Compound  Space group  System  Theory  Plasma energy of the free electrons [eV]  measured
La5Pd5Cu2  C2/m  -  r2SCAN, from the optical spectrum  2.84  -
Fe-Co-Ga compound FeCo5Ga4  R-3m, rhombohedral  wavelength: 633, thickness: 10  r2SCAN, from the optical spectrum  3.60  -
Rh2HfSi  Cmcm  -  r2SCAN, from the optical spectrum  3.81  -
Ti4AsN3  P63/mmc  -  r2SCAN, from the optical spectrum  2.80  -
scandium tantalum germanide ScTaGe  P4/nmm, tetragonal  -  r2SCAN+rVV10, from the optical spectrum  3.76  -
thallium holmium telluride TlHo5Te4  I4/m, tetragonal  -  r2SCAN, from the optical spectrum  3.57  -
thorium gold silicide ThAu2Si2  I4/mmm, tetragonal  -  r2SCAN, from the optical spectrum  4.26  -
Ca2Pd3Ge  R-3m  wavelength: 1240, thickness: 10  r2SCAN, from the optical spectrum  4.18  -
yttrium hexaboride  Pm-3m, cubic  -  r2SCAN, from the optical spectrum  5.87  plasma energy 5.2 eV (by optical spectroscopy, on a single crystal)
tantalum tungsten sulfide TaWS4  P-6m2, hexagonal  -  r2SCAN, from the optical spectrum  2.31  -
chromium boride Cr5B3  I4/mcm, tetragonal  wavelength: 430, thickness: 10  r2SCAN, from the optical spectrum  4.58  -
Ag-Zn compound AgZn3  P-6m2, hexagonal  wavelength: 633, thickness: 10  r2SCAN, from the optical spectrum  8.24  -